- trigonal In4P3As(11-20) (space group P3m1, trigonal), 6.3 Å film: r2SCAN+D3(BJ)-ATM theoretical band gap 1.49 eV
- Bi₃Se₄ (space group R3̄m, rhombohedral), Al dopant on a Bi site (site 2 of 2), 1 in every 12 substituted: SevenNet-0 (machine-learned potential) (remark: doubtful: it includes the strain energy of another functional's geometry) substitutional energy -0.74 eV
- Rb2LiIrH6 (space group P-3m1), (11-20) surface, 5.9 Å film: HSE06 height difference between the highest and lowest nuclei in the film 4.646 Å, smallest interatomic separation 1.653 Å
- cubic VPd3 (space group Pm-3m, cubic), Ti_V, 1 in 8: PBEsol N(E) within ~0.4 eV of E_F 0.940 states/eV per atom, spin polarisation in the vicinity of the Fermi level 74.79 %, total spin moment per cell 8.471 μB, maximum site-projected spin moment 1.427 μB
- HfZr3CN3 (space group P4mm), (110) surface, 11.4 Å film: PBEsol theoretical band gap 0.00 eV
- MgS (space group P63mc), (10-10) surface, 3.5 Å film: PBEsol VBM depth below vacuum 4.75 eV
- monoclinic ScSbSe3 (space group P2_1/m, monoclinic): HSE06+D3 cell length a 6.989 Å, length of lattice vector b 3.880 Å, cell parameter along the c axis 9.802 Å, ρ 5.043 g cm⁻³, nearest-neighbor distance averaged over all atoms 2.669 Å, β (conventional cell) 89.81 degrees
- Ruddlesden–Popper Ca3Mn2O7 (space group Cmc2_1, orthorhombic), H_O (site 3 of 4), 1 in 28: r2SCAN (remark: not the ground state) theoretical largest gap near E_F 0.265 eV, theoretical ε(lowest unoccupied) − ε(highest occupied) 0.000 eV [measured: undoped Ca3Mn2O7 (Cmc21): band gap 1.29 eV (polycrystal, 295 K, diffuse reflectance)]
- SrAg2In5, (010) thin film, about 12 Å thick (on the ordered crystal's own axes), with Pb for the outermost In: N12 N(E) within ~0.2 eV of E_F 0.447 states/eV per atom
- orthorhombic ZrSnS4 (space group Pmc2_1, orthorhombic): r2SCAN+D3(BJ) ΔH_f -1.17 eV/atom
- rhombohedral TaNbW2C3 (space group R3m, rhombohedral), neutral Vac_Ta, 28-atom cell, from the pure elements: BEEF-vdW (remark: doubtful: it includes the strain energy of another functional's geometry) formation energy 2.57 eV
- α-BeO, P_O, 6.25% P: r2SCAN theoretical largest gap near E_F 4.334 eV, theoretical ε(lowest unoccupied) − ε(highest occupied) 1.071 eV [measured: undoped BeO (P63mc): band gap 10.6 eV]
- monoclinic BaThP2O8 (space group C2/c, monoclinic), Ge_P, 1 in 8: LC-ωPBE (remark: doubtful) theoretical largest gap near E_F 8.012 eV
- TiV5 (space group Cmmm): PBEsol lowest zone-center optical phonon frequency (negative if imaginary) 105.9 cm^-1
- trigonal Hf3ZrS7Te (space group P3m1, trigonal), P_S (site 4 of 7), 1 in 28: MS-B86bl (remark: doubtful: it includes the strain energy of another functional's geometry) substitutional energy 2.68 eV
- tetragonal Ba4SnP (space group P4/mmm, tetragonal): HSE06 N(E) within ~0.2 eV of E_F 0.512 states/eV per atom
- tetragonal U2N2Te (space group I4/mmm, tetragonal): HSEsol total magnetic moment per atom 0.80 μB/atom
- RbZn4P3 (space group R-3m), neutral P vacancy (4-fold site), 32-atom cell: GAM (remark: doubtful: the moment doesn't fit the electron count, so bands are partly filled on this k-mesh) total spin moment per cell 0.556 μB, maximum site-projected spin moment 0.064 μB
- La2Ga2Sn (space group P4/mbm), Si substituting for Ga, 1 in 12: HSE03 N(E) within ~0.4 eV of E_F 0.453 states/eV per atom
- orthorhombic CaNiAl(010) (space group Pbcm, orthorhombic), 7.5 Å film: vdW-DF2 WF 3.43 eV
- Mg4AgGa5 (space group P4/mmm), (110) surface, 4.2 Å film: r2SCAN surface formation energy 0.71 J m⁻²
- tetragonal Mg3TiNi4(110) (space group P4/mmm, tetragonal), 8.4 Å film: HISS N(E) within ~0.2 eV of E_F 0.421 states/eV per atom
- tetragonal VPt8(110) (space group I4/mmm, tetragonal), 17.6 Å film: HSE06 (remark: doubtful: it includes the strain energy of another functional's geometry) surface formation energy 1.86 J m⁻²
- hexagonal Zr6MnIn2 (space group P-62m, hexagonal), neutral Zr_i, 27-atom cell, from the pure elements: r2SCAN+rVV10 formation energy 3.10 eV
- GaAl3N4 (space group P21), Ge substituting for Ga, 1 in 4: PET-OMAD-S+D3(BJ) (machine-learned potential) substitutional energy 0.99 eV
- BaCaNi2Si2 (space group P4mm), Au substituting for Ni, 1 in 8: SG4 N(E) within ~0.4 eV of E_F 0.697 states/eV per atom
- Au3Ag4 (space group C2/m): HISS theoretical band gap 0.00 eV
- Rb2Mo3As3 (space group P-6m2), Cs substituting for Rb (site 1 of 2), 1 in 8: r2SCAN cell length a 10.54 Å, cell parameter along the c axis 4.448 Å, average distance from the dopant site to its 6 nearest neighbors 3.763 Å, per-atom volume change ΔV/V_0 0.852 %
- monoclinic CoCr2Te4(110) (space group C2/m, monoclinic), 11.2 Å film: HSE12 theoretical band gap 0.00 eV
- tetragonal Ni6SiSb (space group P4/mmm, tetragonal), Bi_Sb, 1 in 4: r2SCAN substitutional energy 1.39 eV
- In2Ga4P5As (space group P3m1): r2SCAN ΔH_f -0.43 eV/atom
- UBi2 (space group P4/nmm), (100) surface, 4.4 Å film: LDA (remark: not the ground state) theoretical band gap 0.00 eV [measured: bulk UBi2 (P4/nmm): band gap 0 eV (a metal, no gap)]